SrCu2O2 (I41/amd), +2% biaxial strain in the (100) plane; HSE06 hybrid DFT; calculated E_gap: 3.23 eV [measured: unstrained SrCu2O2 (I41/amd): band gap 3.3 eV]